Simulation summary

GeSiO$_{4}$ (space group Pc); rigid-ion Morse (force field) (remark: doubtful); V/N 18 Å³/atom
fluorite-type CoSi$_{2}$, In on the Co site, 1 in every 16 substituted; BEEF-vdW; density of electronic states g(E) within roughly 0.4 eV on either side of the Fermi level 0.336 states/eV per atom
SbSeCl, I on the Cl site in a sheet, 1 in every 12 substituted; rVV10 (remark: doubtful: it includes the strain energy of another functional's geometry); ΔE$_{sub}$ 0.5 eV
Cs2PbGeBr6 (space group Fm-3m); HSE06 hybrid DFT; theoretical widest gap in the density of states around E$_{F}$ 1.737 eV; theoretical occupied-unoccupied gap 1.737 eV
TiMo$_{5}$IrAg (space group Pmm2), neutral vacant Ag site, supercell of 32 atoms; r²SCAN+SOC; density of electronic states g(E) within roughly 0.4 eV on either side of the Fermi level 0.910 states/eV per atom
SnSi$_{11}$ (space group C222), neutral antisite Sn on the Si sublattice (site 5 of 5), supercell of 24 atoms; HSE12; theoretical widest gap in the density of states around E$_{F}$ 1.043 eV; theoretical occupied-unoccupied gap 1.043 eV
Pt2AuAg8 (space group C2/m); DFT (PBEsol); V/N 16 Å³/atom
ScVO$_{4}$ (space group P2/c), (010) surface, 15.6-Å-thick slab; HSE06 hybrid DFT; theoretical lowest direct band-gap energy E$_{dir}$ 3.836 eV [observed: bulk ScVO4 (I41/amd): optical gap 3.49 eV (77 K, lowest band of the luminescence excitation spectrum)]
Cd$_{2}$ZnTe$_{3}$ (space group C2); HISS+SOC; theoretical electronic band gap 1.7 eV
MgRu$_{2}$Al$_{3}$ (space group P4/mmm); HSE06 hybrid DFT; density of electronic states g(E) within roughly 0.2 eV on either side of the Fermi level 0.181 states/eV per atom
L12 Ag$_{3}$In, (311) surface, 7.5-Å-thick slab; r2SCAN meta-GGA (remark: doubtful); density of electronic states g(E) within roughly 0.2 eV on either side of the Fermi level 0.350 states/eV per atom
Ni$_{2}$AuIn$_{4}$ (space group R$\bar{3}$m), (10$\bar{1}$1) surface, 3.6-Å-thick slab; DFT-LDA (remark: doubtful: it includes the strain energy of another functional's geometry); surface energy γ 1.1 J/m²
ZrCuGe (space group P4/nmm), Ni on the Cu site, 1 in every 8 substituted; MACE-MPA-0 (machine-learned potential); ΔE$_{sub}$ -0.6 eV
Zn4STe3 (space group P3m1), Ga substituting for Zn (site 4 of 4), 1 in 16; OFR2 (remark: doubtful: it includes the strain energy of another functional's geometry); ΔE$_{sub}$ 1.2 eV
Sc$_{3}$GaO (space group P6$_{3}$/mmc), neutral vacant Ga site, supercell of 30 atoms; r²SCAN+rVV10; density of electronic states g(E) within roughly 0.4 eV on either side of the Fermi level 0.909 states/eV per atom
TiZn$_{6}$ (space group R$\bar{3}$m); MS0; density of electronic states g(E) within roughly 0.4 eV on either side of the Fermi level 0.419 states/eV per atom
TiVMo$_{2}$N$_{4}$ (space group P$\bar{6}$m2), F on the N site (next to 3 Mo and 3 V), 1 in every 16 substituted; optB88-vdW; density of electronic states g(E) within roughly 0.4 eV on either side of the Fermi level 0.449 states/eV per atom
In8P7As (space group Pmmm), neutral Li interstitial, 32-atom cell, from the pure elements; r2SCAN meta-GGA; defect formation energy -0.7 eV
Rb$_{2}$ThPbS$_{4}$ (space group P2/m), neutral antisite Pb on the Th sublattice, supercell of 32 atoms; DFT (PBEsol) (remark: doubtful: the moment doesn't fit the electron count, so bands are partly filled on this k-mesh); net magnetic moment of the simulation cell (spin only) 0.752 Bohr magnetons; maximum spin magnetic moment on a single atom 0.097 Bohr magnetons
Ag$_{8}$Cu, slab model of the (001) surface, ~11 Å thick ({311} of the parent cubic lattice); MS-B86bl; density of electronic states g(E) within roughly 0.2 eV on either side of the Fermi level 0.290 states/eV per atom
Sc$_{5}$P$_{4}$Se (space group I4/m); DFT (PBEsol); density of electronic states g(E) within roughly 0.4 eV on either side of the Fermi level 0.207 states/eV per atom
Ca$_{3}$Ni$_{7}$Ge$_{2}$ (space group R$\bar{3}$m); MACE-MPA-0 (machine-learned potential); elastic tensor component C$_{44}$ 43.13 GPa; highest Gamma-point phonon wavenumber of the calculated cell 242.9 cm^-1; ν$_{VRH}$ 0.280; longitudinal acoustic velocity (polycrystalline average) 4.851 km/s; isotropic aggregate V$_{S}$ 2.683 km/s; Debye temperature Θ$_{D}$ from the average sound velocity 357.2 K
Hf$_{5}$TaC$_{4}$N$_{2}$ (space group P$\bar{3}$m1), Na on the Hf site (site 3 of 3), 1 in every 15 substituted; DFT (PBEsol); density of electronic states g(E) within roughly 0.4 eV on either side of the Fermi level 0.194 states/eV per atom
MnNi6Al (space group P4/mmm); DFT (PBEsol); density of electronic states g(E) within roughly 0.4 eV on either side of the Fermi level 1.037 states/eV per atom; spin polarization near E$_{F}$ 1.80 %; maximum spin magnetic moment on a single atom 3.000 Bohr magnetons